Calculated properties

1. Mn$_{2}$Gd$_{2}$O$_{7}$ in No. 4: HSE06 hybrid DFT computed smallest direct gap 2.41 eV
2. OsSi$_{22}$O$_{48}$P in No. 5: HSE06 hybrid DFT computed smallest direct gap 3.42 eV
3. BiAu$_{3}$Pt$_{2}$Pd$_{4}$ in No. 44: r2SCAN+rVV10 formation enthalpy -0.12 eV per atom
4. SnCoPa in No. 216: r2SCANh density ρ 10.51 g/cm3, energy above the lowest-energy combination of other phases -72 meV per atom
5. Na$_{2}$B$_{5}$C$_{2}$N$_{3}$ in No. 20: r2SCAN meta-GGA volume per atom 10.9 Å³/atom
6. MoSn$_{5}$HfCd$_{6}$Ag$_{11}$Te$_{12}$Se$_{12}$ in No. 1: r2SCAN+rVV10 (remark: the magnetic order is undecided) magnetic moment 0.02 Bohr magnetons per atom
7. IrBaAs$_{2}$ in No. 63: DFT (PBEsol) elastic shear modulus 36 GPa, elastic modulus 95 GPa
8. Sn$_{2}$Zn$_{7}$Mg$_{2}$TeO$_{16}$ in No. 20: r2SCAN meta-GGA computed band-gap energy 2.03 eV
9. SnZnAg$_{2}$S$_{4}$ in No. 82: r2SCAN+rVV10 magnetic moment 0.00 Bohr magnetons per atom
10. La$_{4}$KTe$_{5}$ in No. 166: r2SCAN+rVV10 K$_{0}$ 43 GPa
11. Bi$_{4}$GeS$_{8}$ in No. 216: r2SCAN meta-GGA elastic shear modulus 9 GPa, elastic modulus 26 GPa
12. BN in No. 160: r2SCAN meta-GGA elastic shear modulus 405 GPa, elastic modulus 903 GPa; vs lab value: BN (zincblende, F-43m): shear modulus 399 GPa (single crystal, Brillouin scattering); BN (α, P63/mmc): Young's modulus 33.73 GPa (ceramic, 298 K, hot-pressed, perpendicular to pressing direction)
13. CaHg$_{3}$Cd$_{3}$O$_{7}$HCl in No. 164: HSE06+D3 computed band-gap energy 2.35 eV
14. B19 IrMo in No. 51, (001) slab: r2SCAN meta-GGA work function Φ 5.02 eV
15. TaNi5TeSe in Cmmm: r2SCAN+rVV10 density ρ 9.03 g/cm3, E$_{coh}$ per atom 5.07 eV per atom, density of states at the Fermi energy 0.397 per eV per atom
16. AlMn$_{3}$C in No. 221: r2SCAN meta-GGA volume per atom 12.4 Å³/atom
17. MnLi$_{14}$N$_{5}$ in No. 65: PBE0 computed band-gap energy 1.59 eV
18. Ti$_{3}$MnGeO$_{10}$ in No. 12: r2SCAN+U magnetic moment 0.00 Bohr magnetons per atom
19. CsC$_{2}$As in No. 63: r2SCAN meta-GGA magnetic moment 0.00 Bohr magnetons per atom
20. SrCdHf$_{2}$O$_{6}$ in R$\bar{3}$, no. 148: r2SCAN meta-GGA elastic shear modulus 50 GPa, elastic modulus 133 GPa
21. NaLiMgSiTe4 in I-4: HSE06 hybrid DFT computed smallest direct gap 2.77 eV, computed band gap in the presence of spin-orbit coupling 2.27 eV, density ρ 3.81 g/cm3, energy above the lowest-energy combination of other phases 9 meV per atom
22. ScIrAl4GeSi in R3m: r2SCAN meta-GGA elastic shear modulus 52 GPa, elastic modulus 133 GPa
23. Ge$_{7}$SbTe$_{6}$ in No. 148: r2SCAN+rVV10 density ρ 5.87 g/cm3, energy above the lowest-energy combination of other phases 35 meV per atom, E$_{coh}$ per atom 3.32 eV per atom, density of states at the Fermi energy 0.11 per eV per atom
24. LaBa$_{24}$O$_{25}$ in No. 166: r2SCAN meta-GGA density ρ 6.04 g/cm3, energy above the lowest-energy combination of other phases -2 meV per atom, E$_{coh}$ per atom 5.26 eV per atom, density of states at the Fermi energy 0.10 per eV per atom
25. ordered Mg$_{0.25}$Cd$_{0.5}$Zn$_{0.25}$S in No. 121: r2SCAN meta-GGA magnetic moment 0.00 Bohr magnetons per atom
26. CoIr2 in Immm: r2SCAN meta-GGA density ρ 18.65 g/cm3, energy above the lowest-energy combination of other phases 47 meV per atom, E$_{coh}$ per atom 6.25 eV per atom, density of states at the Fermi energy 1.11 per eV per atom
27. SnCu$_{2}$BaS$_{4}$ in No. 40: HSE06 hybrid DFT magnetic moment 0.00 Bohr magnetons per atom
28. SnNi in No. 194, H$_\text{i}$ defect: r2SCAN meta-GGA H binding energy (one added atom) -0.41 eV, partial atomic volume of a single added H atom 4.2 Å^3, net cell magnetic moment change ΔM for one added H atom 0.00 μB
29. Ti2BN in Cmcm: the RPA on formation and cohesion (on r2SCAN's orbitals) (remark: from hcp Ti) RPA energy of formation ΔE$_{f}$ -1.33 eV per atom
30. VLi$_{2}$F$_{6}$ in No. 10: r2SCAN+rVV10 (remark: the magnetic order is undecided) maximum local moment m$_{max}$ 0.78 μB, saturation magnetic polarisation J$_{s}$ 0.12 T, FM stabilisation energy against the most favourable competing order 0.1 meV per magnetic atom
31. Al$_{20}$Ga$_{3}$Nb$_{5}$Sc$_{2}$ in No. 38: r2SCAN meta-GGA formation enthalpy -0.43 eV per atom
32. HfS$_{2}$ in No. 186: r2SCAN+D4 E$_{f}$(V_S) at the surface 4.36 eV